DFT results

δ-AuSn / WC / V/N: 22.6 A^3/atom; vs experiment: volume = 22.35 Å³/atom (diffraction)
Sr2Cr3As2O2 (space group I-4m2), at 4 GPa / PBEsol / V/N: 15.3 A^3/atom
Na2SrSiO4 (space group I-42m) / PBEsol / V/N: 13.0 A^3/atom
NiAs-type AlAs (space group P63/mmc), +2% uniaxial strain along [0001] / LDA / V/N: 17.8 A^3/atom; vs experiment: unstrained AlAs (F-43m): volume = 22.67 Å³/atom (diffraction)
CuAlTe2 (space group I-42d), -2.4% biaxial strain in the (001) plane / r2SCAN / V/N: 26.8 A^3/atom
TiZnAl (space group Immm) / PBEsol / V/N: 15.1 A^3/atom
Ga2Al2N3P (space group P3m1), (0001) plane strained biaxially by +1.6% / rev-vdW-DF2 / V/N: 13.3 A^3/atom
KRbNa2ZrS3Se (space group Cm) / PBEsol (remark: doubtful: the cells may differ in a second way, such as a distortion that only some of them made, so their differences needn't come from the stated change) / V/N: 35.4 A^3/atom